When ordered Mg₀.₄Zn₀.₆O (Imm2) is calculated with HSE06@PBE, the calculated direct gap Eg,dir is 3.220 eV. When Mg0.4Zn0.6O (alloy, wurtzite, P63mc) is measured, the optical gap is 4.35 eV (film, 298 K, approximate, excitonic absorption edge, barrier layers, optical transmittance). When β-silicon nitride (P6₃/m) is calculated with PET-MAD-S 1.6+D3(BJ) (machine-learned potential), the total-energy difference E − E_I4̄3d is -82.38 meV per atom. When SiGe7 (Amm2) (+2% uniaxial strain along [010], other dimensions held) is calculated with r2SCAN, the E_strain is 4.446 meV per atom and the applied uniaxial stress (σ > 0 for tension) is 3.005 GPa. We ran GW (G₀W₀@LDA) on ordered GaP₀.₅As₀.₅ (P3m1) and found that its calculated band-gap energy is 1.40 eV. Experiment gives GaP0.5As0.5 (alloy, F-43m) a band gap of 2.0 eV (300 K). When Cr2SO9 (Cmmm) is calculated with PBE, the magnetic moment per atom is 0.03 μ_B/atom. We ran LDA on In₂TeP (Imma) and found that its formation energy per atom is -0.04 eV atom⁻¹. We ran PBE on LaPt₅ (P6/mmm) (+3% biaxial strain parallel to (0001), zero out-of-plane strain) (remark: doubtful) and found that its density of states within about 0.2 eV of the Fermi energy is 0.680 states/eV per atom. When CdZn2PSb (P4mm) is calculated with PET-OMat-S (machine-learned potential), the formation energy per atom is 0.07 eV atom⁻¹.